DFT results

Within PBEsol, Cu6Zn in R-3m is found to have a cell parameter a of 2.553 Å, a c-axis lattice parameter of 43.34 Å, a ρ of 9.097 g/cm³, a mean nearest-neighbour distance of 2.521 Å, a d_min(Zn–first shell) of 2.553 Å and a d_max from Zn to its first coordination shell of 2.586 Å.

Ti2Nb3Mo3 in Pmm2 (+1.2% (010) biaxial strain) was studied in r2SCAN, where its cell parameter a equals 4.494 Å, its length of lattice vector b equals 4.579 Å, its c-axis lattice parameter equals 6.527 Å, its ρ equals 8.188 g/cm³, its mean nearest-neighbour distance equals 2.762 Å and its d_min(Nb–first shell) equals 2.736 Å.

Within r2SCAN, VNbTa2Si2 in Amm2 (at p = 6 GPa) is found to have a cell parameter a of 4.396 Å, a length of lattice vector b of 3.394 Å, a c-axis lattice parameter of 12.15 Å, a ρ of 10.29 g/cm³, a mean nearest-neighbour distance of 2.534 Å and an average distance from the V site to its 10 nearest neighbors of 2.746 Å.

ZnIn2O4 in Pnma (-1.2% uniaxial deformation along [100]) was studied in PBEsol, where its cell parameter a equals 10.30 Å, its length of lattice vector b equals 3.302 Å, its c-axis lattice parameter equals 10.59 Å, its ρ equals 6.622 g/cm³, its mean nearest-neighbour distance equals 1.998 Å and its d_min(O–first shell) equals 1.841 Å.

Within PBE, ordered Ge2.5Si0.5N4 in Pm is found to have a cell parameter a of 8.040 Å, a length of lattice vector b of 3.081 Å, a c-axis lattice parameter of 8.055 Å, a ρ of 4.831 g/cm³, a mean nearest-neighbour distance of 1.821 Å and a lattice parameter β (conventional cell) of 119.9 degrees.

Within PBEsol, SnSi5Ge6 in Pmm2 is found to have a cell parameter a of 3.981 Å, a length of lattice vector b of 11.97 Å, a c-axis lattice parameter of 5.613 Å, a ρ of 4.316 g/cm³, a mean nearest-neighbour distance of 2.413 Å and a d_min(Ge–first shell) of 2.384 Å.

Experiment gives BaSO4 (barite, Pnma) a density of 4.5 g/cm³ (pure). Within PBEsol, BaSO4 in F-43m is found to have a cell parameter a of 7.248 Å, a ρ of 4.071 g/cm³ and a mean nearest-neighbour distance of 1.739 Å.

In the lab, YCrO3 (orthorhombic perovskite, Pnma) shows a = 5.52, b = 7.53, c = 5.239 Å (300 K, Pnma setting, neutron powder diffraction, on the paper's own axes). In the lab, unstrained YCrO3 (perovskite, Pnma) shows a density of 5.746 g/cm³ (from unit-cell volume). Within PBE, orthorhombic YCrO3 (-0.5% (001) biaxial strain) (remark: not the ground state) is found to have a cell parameter a of 5.554 Å, a length of lattice vector b of 7.553 Å, a c-axis lattice parameter of 5.292 Å, a ρ of 5.652 g/cm³, a mean nearest-neighbour distance of 2.044 Å and a d_min(Y–first shell) of 2.236 Å.

Within PBEsol, Cu2InAlO4 in P2/m (-0.75% uniaxial strain along [010]) is found to have a cell parameter a of 5.420 Å, a length of lattice vector b of 3.037 Å, a c-axis lattice parameter of 5.977 Å, a ρ of 5.906 g/cm³, a mean nearest-neighbour distance of 1.884 Å and a d_min(Al–first shell) of 1.903 Å.

Ba2Mn2CoF10 in C2/m was studied in PBE+U, where its cell parameter a equals 19.23 Å, its length of lattice vector b equals 6.316 Å, its c-axis lattice parameter equals 7.885 Å and its lattice parameter β (conventional cell) equals 111.2 degrees.

Sc5Fe2In4 in Pbam was studied in PBE, where its cell parameter a equals 7.509 Å, its length of lattice vector b equals 17.39 Å and its c-axis lattice parameter equals 3.412 Å.

W5Mo2N7 in P-6m2 (+1% uniaxial strain along [0001]) was studied in r2SCAN, where its cell parameter a equals 2.853 Å, its c-axis lattice parameter equals 20.42 Å, its ρ equals 13.95 g/cm³, its mean nearest-neighbour distance equals 2.174 Å, its d_min(N–first shell) equals 2.141 Å and its d_max from N to its first coordination shell equals 2.265 Å.

Within r2SCAN, ordered HgCl0.5I0.5 in I4mm is found to have a cell parameter a of 4.853 Å, a c-axis lattice parameter of 11.35 Å, a ρ of 7.000 g/cm³ and a mean nearest-neighbour distance of 2.561 Å.

SnSi3C2Ge2 in Amm2 was studied in r2SCAN, where its cell parameter a equals 3.784 Å, its length of lattice vector b equals 6.426 Å, its c-axis lattice parameter equals 10.78 Å, its ρ equals 4.715 g/cm³ and its mean nearest-neighbour distance equals 2.074 Å.

When unstrained BaTiO3 (P4mm) is measured, a = 4.01 Å. When unstrained BaTiO3 (tetragonal, P4mm) is measured, the density is 6.02 g/cm³ (calculated from crystal structure). tetragonal BaTiO3 in P4mm (-2.4% biaxial strain in the (110) plane) was studied in PBE, where its cell parameter a equals 3.962 Å, its c-axis lattice parameter equals 4.102 Å, its ρ equals 6.016 g/cm³, its mean nearest-neighbour distance equals 2.079 Å, its d_min(Ba–first shell) equals 2.754 Å and its d_max from Ba to its first coordination shell equals 2.919 Å.

Within PBEsol, IrPtSi2 in P21/m is found to have a cell parameter a of 5.421 Å, a length of lattice vector b of 3.550 Å, a c-axis lattice parameter of 6.034 Å, a ρ of 12.69 g/cm³, a mean nearest-neighbour distance of 2.408 Å and a lattice parameter β (conventional cell) of 90.60 degrees.

Ba4Cr3O10 in I4/mmm was studied in PBE+U, where its cell parameter a equals 3.994 Å and its c-axis lattice parameter equals 29.37 Å.

RuCuAl2 in Amm2 (-2% (001) biaxial strain) was studied in PBEsol, where its cell parameter a equals 2.967 Å, its length of lattice vector b equals 5.834 Å, its c-axis lattice parameter equals 17.88 Å, its ρ equals 7.036 g/cm³, its mean nearest-neighbour distance equals 2.535 Å and its d_min(Cu–first shell) equals 2.562 Å.

Within r2SCAN, VNbO4 in Cmmm (at 10 GPa) is found to have a cell parameter a of 6.485 Å, a length of lattice vector b of 6.558 Å, a c-axis lattice parameter of 2.985 Å, a ρ of 5.438 g/cm³, a mean nearest-neighbour distance of 1.966 Å and an average distance from the V site to its 6 nearest neighbors of 1.972 Å.

Measurements on ZrTiO4 (orthorhombic, Pbcn) find a density of 5.15 g/cm³ (theoretical density from unit cell). ZrTiO4 in I-4m2 was studied in LDA, where its cell parameter a equals 3.860 Å, its c-axis lattice parameter equals 10.07 Å, its ρ equals 4.493 g/cm³, its mean nearest-neighbour distance equals 1.965 Å, its d_min(Ti–first shell) equals 1.950 Å and its d_max from Ti to its first coordination shell equals 1.963 Å.

SnGeSSe3 in P3m1 (+2% uniaxial strain along [1-100]) was studied in r²SCAN+D3(BJ), where its cell parameter a equals 3.720 Å, its c-axis lattice parameter equals 12.15 Å, its ρ equals 5.316 g/cm³, its mean nearest-neighbour distance equals 2.589 Å, its d_min(Sn–first shell) equals 2.575 Å and its d_max from Sn to its first coordination shell equals 2.688 Å.

In experiments on YbMg2Sb2 (P-3m1), a = 4.65, c = 7.54 Å (X-ray diffraction). YbMg2Sb2 in P-3m1 was studied in PBEsol, where its cell parameter a equals 4.624 Å, its c-axis lattice parameter equals 7.407 Å, its ρ equals 5.631 g/cm³ and its mean nearest-neighbour distance equals 2.910 Å.

NbMoS4 in P-6m2 (+0.5% uniaxial deformation along [11-20]) was studied in PBE+D3(BJ), where its cell parameter a equals 3.224 Å, its c-axis lattice parameter equals 11.94 Å, its ρ equals 4.882 g/cm³, its mean nearest-neighbour distance equals 2.430 Å, its d_min(Mo–first shell) equals 2.412 Å and its d_max from Mo to its first coordination shell equals 2.417 Å.

Within PBE, MgLa2O4 in I4/mmm (+0.8% uniaxial strain along [110]) is found to have a cell parameter a of 3.938 Å, a c-axis lattice parameter of 12.55 Å, a ρ of 6.246 g/cm³, a mean nearest-neighbour distance of 2.145 Å, a d_min(La–first shell) of 2.315 Å and a d_max from La to its first coordination shell of 2.846 Å.

VSiC2 in P3m1 (no spin) was studied in PBE, where its cell parameter a equals 3.119 Å, its c-axis lattice parameter equals 5.278 Å, its ρ equals 3.849 g/cm³ and its mean nearest-neighbour distance equals 1.914 Å.

Sn4S5Se3 in Cm (-0.5% biaxial strain in the (001) plane) was studied in PBEsol, where its cell parameter a equals 12.70 Å, its length of lattice vector b equals 7.514 Å, its c-axis lattice parameter equals 7.374 Å, its ρ equals 4.990 g/cm³, its mean nearest-neighbour distance equals 2.606 Å and its d_min(Sn–first shell) equals 2.573 Å.

Experiment gives NiFe (tetrataenite, P4/mmm) a density of 8.28 g/cm³. NiFe in R-3m was studied in PBE, where its cell parameter a equals 2.517 Å, its c-axis lattice parameter equals 12.40 Å, its ρ equals 8.389 g/cm³ and its mean nearest-neighbour distance equals 2.517 Å.

Experimentally, unstrained Li2La2Ti3O10 (I4/mmm) has a = 3.83, c = 26.56 Å (powder X-ray diffraction). Within PBEsol, Ruddlesden–Popper Li2La2Ti3O10 (+2% (110) biaxial strain) is found to have a cell parameter a of 3.851 Å, a c-axis lattice parameter of 26.77 Å, a ρ of 4.981 g/cm³, a mean nearest-neighbour distance of 1.988 Å, a d_min(Ti–first shell) of 1.783 Å and a d_max from Ti to its first coordination shell of 1.969 Å.

Au2CuInSn4 in P2/m (+1.5% uniaxial strain along [100]) was studied in r2SCAN, where its cell parameter a equals 5.589 Å, its length of lattice vector b equals 4.318 Å, its c-axis lattice parameter equals 7.916 Å, its ρ equals 9.177 g/cm³, its mean nearest-neighbour distance equals 2.762 Å and its d_min(In–first shell) equals 2.795 Å.

MgAl in P2/m (-0.5% uniaxial strain along [001]) was studied in PBEsol, where its cell parameter a equals 5.130 Å, its length of lattice vector b equals 2.979 Å, its c-axis lattice parameter equals 7.648 Å, its ρ equals 2.213 g/cm³, its mean nearest-neighbour distance equals 2.895 Å and its d_min(Mg–first shell) equals 2.903 Å.

Within PBE, V4Al13Ge4 in F-43m is found to have a cell parameter a of 11.23 Å.

Within PBEsol, WNi2RuSi4 in Pm (at 6 GPa) is found to have a cell parameter a of 5.603 Å, a length of lattice vector b of 2.863 Å, a c-axis lattice parameter of 6.312 Å, a ρ of 8.440 g/cm³, a mean nearest-neighbour distance of 2.351 Å and an average distance from the W site to its 6 nearest neighbors of 2.497 Å.